Simulation summary

intermetallic TaAl3 [Cmmm] / LDA / calculated energy band gap 0.00 eV; vs measured: TaAl3 (I4/mmm): band gap = 0 eV (metallic, no gap)
Ag5FBr4 [I4/mmm] / PBEsol / calculated energy band gap 0.00 eV
Mo3P (molybdenum phosphide) [I-42m] / AM05 / calculated energy band gap 0.00 eV; vs measured: band gap = 0 eV (a metal, no gap)
Hg2Cd4STe5 [P3m1] / HSE06 / calculated energy band gap 0.26 eV
KLaTi2O6 [P4/mmm], -2.4% biaxial strain in the (001) plane / LDA / calculated energy band gap 1.86 eV
AgYS2 (silver yttrium sulfide) [R-3m], keeping the KYS2 lattice / HSE06 / calculated energy band gap 2.49 eV
ScInO3 (scandium indium oxide) [P6_3/mmc], external pressure of 3 GPa / PBEsol / calculated energy band gap 2.13 eV
intermetallic AgNi2Sn [F-43m] / RPBE / calculated energy band gap 0.00 eV
KLaZr2O6 [Amm2] / PBEsol / calculated energy band gap 3.21 eV
Zn2Al2O5 (zinc aluminum oxide) [P6_3/mmc] / PBEsol+D3(BJ) / calculated energy band gap 2.29 eV
GeSi11 [P-4m2] / PBE / calculated energy band gap 0.55 eV
CdP2SnS6 [R3] / HSE06@PBE / calculated energy band gap 2.47 eV
MgZn5O6 (magnesium zinc oxide) [P3m1], -1% axial strain in the [1-100] direction / HSE06@PBE / calculated energy band gap 2.79 eV
BiSb3Se2Te4 [Cm] / HSE06@PBE (remark: doubtful: the step to a band edge, which was taken from another method's bands, may not hold here) / calculated energy band gap 0.00 eV
InAl2GaS6 (indium aluminum gallium sulfide) [R3], (11-20) in-plane biaxial strain of +2.4% / AM05 / calculated energy band gap 1.54 eV
HfSiO4 [P2_1], (001) in-plane biaxial strain of -2% / B3LYP+D3(BJ) / calculated energy band gap 6.59 eV; vs measured: unstrained HfSiO4 (amorphous): band gap = 6.0 eV
TaWMo2Si8 (tantalum tungsten molybdenum silicide) [Pmmm], (100)-plane biaxial strain: +1.5%, cell clamped out of plane / PBEsol / calculated energy band gap 0.00 eV
intermetallic TiW [Cmmm] / WC / calculated energy band gap 0.00 eV
D022 Ni3V [I4/mmm], +1% [001] uniaxial strain, lateral dimensions fixed / LDA / calculated energy band gap 0.00 eV
CdZn2O3 (cadmium zinc oxide) [Cm], +3% [100] uniaxial strain, lateral dimensions fixed / HSE06@PBE / calculated energy band gap 1.70 eV
Ni3Sb2PCl [C2], -3% axial strain in the [001] direction / r2SCAN+rVV10+SOC / calculated energy band gap 0.00 eV
HfNb3N4 (hafnium niobium nitride) [Imm2], (100) in-plane biaxial strain of +2% / PBEsol / calculated energy band gap 0.00 eV
Cu2GaAlO4 (copper gallium aluminum oxide) [P2/m] / HSE03 / calculated energy band gap 2.72 eV; vs measured: CuAl0.5Ga0.5O2 (alloy, R-3m): band gap = 2.84 eV (optical absorption)
BiAlSe3 [R3c] / PBEsol / calculated energy band gap 0.94 eV